DFT results

## KBr in Pm-3m, Cl substituting for Br, 1 in 16
r²SCAN results
substitutional energy: -0.24 eV

## Pt3CuAl4 in R3, neutral Cu vacancy, 32-atom cell, from the pure elements
AM05 results
remark: doubtful: it includes the strain energy of another functional's geometry
E_form: 0.52 eV

## Sc₂PCl₃ in P4/mmm, no. 123
GGA-PBE results
volume: 22.8 Å^3/atom

## Sn2SiGeSe2S6, sheet
GGA-PBE results
VBM depth below vacuum: 6.25 eV

## ZrTiP2Cl2 in Pm, sheet, 1 layer
MACE-MPA-0+D3(BJ) (machine-learned potential) results
energy of cleavage: 0.32 J m⁻²

## Ti₂CO in R3̄m, no. 166
MACE-MPA-0 (machine-learned potential) results
volume: 10.1 Å^3/atom

## Cr₂SbTe in P6̄m2, no. 187, (112̄0) surface plane, 8.0 Å film
GGA-PBEsol results
work function: 4.48 eV

## α-Al2O3 in R-3c, (0001) surface, 6.5 Å film
r2SCAN+D4 results
remark: doubtful: it includes the strain energy of another functional's geometry
surface energy γ: 1.97 J m⁻²
experimental value: Al2O3 (R-3c): mean surface energy = 1 J/m² (from equilibrium with liquid nickel, sessile drop)

## TiHfO₄ in P4̄2₁m, no. 113, (100) surface plane, 4.7 Å film
AM05 results
E_vac − E_CBM: 3.91 eV

## 1T-TaSe₂
optB88-vdW results
N(E) within ~0.2 eV of EF: 0.493 states/eV per atom
Fermi-surface average of vF: 5.596 10⁵ m/s

## MoTi in Cmmm, no. 65, (010) surface plane, 6.9 Å film
WC results
remark: doubtful: it includes the strain energy of another functional's geometry
surface energy γ: 2.40 J m⁻²

## 2H-CuAlO2 in P63/mmc
LDA results
calculated energy gap: 1.96 eV

## antimonselite (Sb₂Se₃)
r2SCAN+D3(BJ) results
length of lattice vector a: 12.03 Å
unit-cell parameter b: 3.987 Å
unit cell dimension c: 11.55 Å
experimental value: a = 11.775, b = 3.975, c = 11.626 Å (orthorhombic, 300 K, Pnma setting, powder XRD, on the paper's own axes)

## Ge4H, sheet
revPBE+D3(BJ) results
remark: doubtful: the gap is so narrow that the bands may be crossed or inverted
calculated energy gap: 0.14 eV

## SnSiGe₂ in R3m, no. 160, (112̄0) surface plane, 8.2 Å film, hydrogen-capped
PBE+D3(BJ) results
calculated energy gap: 1.12 eV

## SnSi₂ in P3̄m1, no. 164, (112̄0) surface plane, 4.1 Å film, hydrogen-capped
GGA-PBE results
E_vac − E_CBM: 3.11 eV